K3TbSi2O7 (P63/mcm): theory against experiment

Volume
- calculated, r²SCAN: 15.62 Å³/atom
- experiment: 15.61 Å³/atom (diffraction)